Calculated properties

Pb2HfZrO6 (P4/mmm); GGA-PBE; atomic volume: 14.5 A^3/atom
WP (I41md), +1% uniaxial strain along [100]; SevenNet-0 (machine-learned potential); atomic volume: 14.6 A^3/atom [expt.: unstrained WP (Pnma): volume = 14.39 Å³/atom (diffraction)]
orthorhombic ordered Ga0.5Al0.5Sb (Pmc21); PET-OMAD-S (machine-learned potential); atomic volume: 28.8 A^3/atom
trigonal WSSe (P3m1); GFN1-xTB (tight binding); atomic volume: 17.9 A^3/atom